{"formula": "NbPdP", "sg": "Pnma", "xc": "r2SCAN", "average volume per atom [Å^3/atom]": 14.8}
{"formula": "AgBiCoF6", "sg": "P-31c", "xc": "r2SCAN+U", "average volume per atom [Å^3/atom]": 15.3}
{"formula": "C24H26Cr", "sg": "P-1", "xc": "r2SCAN+rVV10", "average volume per atom [Å^3/atom]": 8.9}
{"formula": "Ba2PuNbO6", "sg": "C2/m", "xc": "r2SCAN+U", "average volume per atom [Å^3/atom]": 15.8}
{"formula": "Fr2IrF6", "sg": "I4/mmm", "xc": "r2SCAN", "average volume per atom [Å^3/atom]": 21.9}
{"formula": "LuV2Al20", "sg": "Fd-3m", "measured": "volume = 16.61 Å³/atom (diffraction)", "xc": "r2SCAN", "average volume per atom [Å^3/atom]": 16.1}
{"formula": "La2OSe2", "sg": "Ibam", "xc": "r2SCAN", "average volume per atom [Å^3/atom]": 24.5}
{"formula": "La2PdZn", "sg": "P21/m", "xc": "r2SCAN", "average volume per atom [Å^3/atom]": 26.7}